Simulation summary

monoclinic Au4N3Cl3 (No. 5); r2SCAN; volume 18.6 Å³ per atom
Ba2ZrTiO6 (Fm-3m), -1% biaxial strain in the (001) plane; PBEsol; volume 13.3 Å³ per atom
NiAs-type TiTe; LDA; volume 20.2 Å³ per atom; vs experiment: volume = 20.34 Å³/atom (diffraction)
hexagonal LiHf5 (No. 189); r2SCAN; volume 21.4 Å³ per atom
γ-Mg2SiO4, uniaxial strain ∥ [110]: -2.4%; rigid-ion Morse (force field); volume 9.6 Å³ per atom; vs experiment: unstrained Mg2SiO4 (Fd-3m): volume = 9.36 Å³/atom (diffraction)
Sc2InGaO6 (Cm), -1.5% uniaxial strain along [010]; MACE-MPA-0 (machine-learned potential); volume 12.2 Å³ per atom
zinc-blende BP (No. 216); PBE; volume 11.8 Å³ per atom; vs experiment: volume = 11.68 Å³/atom (diffraction)
tetragonal Si5C3Ge2 (No. 119), at 6 gigapascals; PBE; volume 13.6 Å³ per atom
tetradymite-type Sb2SeTe2 (No. 166), uniaxial strain ∥ [0001]: +1.2%; PBE+D3(BJ); volume 29.8 Å³ per atom; vs experiment: unstrained Sb2SeTe2 (R-3m): volume = 30.32 Å³/atom (302 K, diffraction)
cubic Co3Au (No. 221), uniaxial strain ∥ [111]: +4.5%; PET-OMat-S (machine-learned potential); volume 13.0 Å³ per atom
monoclinic CoPS3 (No. 12); LDA; volume 16.3 Å³ per atom
Ba2LaNbO6 (Amm2), at 7.5 GPa; r2SCAN; volume 16.3 Å³ per atom; vs experiment: Ba2LaNbO6 (C2/m) at ambient pressure: volume = 15.61 Å³/atom (300 K, diffraction)
hexagonal Zn2Al2O5 (No. 194); SevenNet-0 (machine-learned potential); volume 10.6 Å³ per atom
rhombohedral CdZnTe2 (No. 160); PBE; volume 33.0 Å³ per atom
MnFeAs (P-62m), -3% biaxial strain in the (10-10) plane; PET-OMat-S (machine-learned potential); volume 12.7 Å³ per atom; vs experiment: unstrained MnFeAs (P-62m): volume = 13.38 Å³/atom (diffraction)
zinc-blende SnC (F-43m); PBE; volume 16.5 Å³ per atom
Rb2PdF6 (Fm-3m); PBEsol; volume 17.4 Å³ per atom; vs experiment: volume = 17.48 Å³/atom (diffraction)
rhombohedral Nb3Mn3Al2 (No. 160); PBE; volume 14.8 Å³ per atom
rock-salt SnSb (No. 225); PBE; volume 29.6 Å³ per atom; vs experiment: volume = 28.79 Å³/atom (diffraction)
orthorhombic GaAl2As3 (No. 63), at 6 gigapascals; PBE; volume 21.1 Å³ per atom
beta-SbO2 (No. 15); PBEsol; volume 12.8 Å³ per atom; vs experiment: volume = 12.66 Å³/atom (diffraction)
L12 Fe3Pt; EAM (force field); volume 11.9 Å³ per atom; vs experiment: volume = 12.97 Å³/atom (diffraction)
pyrochlore Ca2Nb2O7, (110) plane strained biaxially by -0.5%; MACE-MPA-0+D3(BJ) (machine-learned potential); volume 13.2 Å³ per atom; vs experiment: unstrained Ca2Nb2O7 (Fd-3m): volume = 12.56 Å³/atom (diffraction)
trigonal HgMg2STe2 (No. 156); PET-OMat-S (machine-learned potential); volume 31.2 Å³ per atom
trigonal TiSi5C6 (No. 156); PBEsol; volume 10.7 Å³ per atom
K2SnCl6 (P21/c); PBEsol; volume 27.7 Å³ per atom; vs experiment: K2SnCl6 (P4/mnc): volume = 27.61 Å³/atom (diffraction)
TaP (P63mc); r2SCAN; volume 19.6 Å³ per atom
Pb2HfTiO6 (P4mm); PBE+U; volume 13.9 Å³ per atom
hexagonal InC (No. 186); SevenNet-0 (machine-learned potential); volume 17.5 Å³ per atom
trigonal NaLiBa2Pd2H6 (No. 164); PBE; volume 15.5 Å³ per atom
Li2CuS2 (P-4m2), P-4m2 order with 100% unlike pairs; vdW-DF2; volume 19.0 Å³ per atom
hexagonal WC2 (No. 180); AM05; volume 8.6 Å³ per atom